Compound & Space group & Case & experiment & Method & Remark & Calculated E_g [eV] \\
\hline
Sn4S3Se5 & No. 8 & +2% biaxial strain in the (100) plane & - & PBEsol+D3(BJ) & - & 0.4 \\
AlB7P8 & P-6m2 & at 6 GPa & - & DFT (LDA) & - & 0.0 \\
Pb5SnSe6 & No. 10 & - & - & hybrid DFT (HSE06) & - & 0.5 \\
RbAsF6 & No. 148 & -2.4% uniaxial strain along [0001] & - & PBE+D3 & doubtful: this method may have relaxed the cell to another structure than the given one & 4.4 \\
MnP-type NiSi & Pnma & -1.2% biaxial strain in the (001) plane & unstrained NiSi (Pnma): band gap 0 eV (a metal, no gap) & DFT (PBE) & - & 0.0 \\
Mg3HgS3Se & No. 6 & - & - & DFT (PBEsol) & - & 1.3 \\
Li2RhInO4 & No. 164 & - & - & hybrid DFT (HSE06) & - & 2.0 \\
GaS & No. 160 & +2.4% uniaxial strain along [0001] & GaS (3-layer polytype, R3m): band gap 2.53 eV (nanostructure, optical) & PBE0@PBE & - & 3.1 \\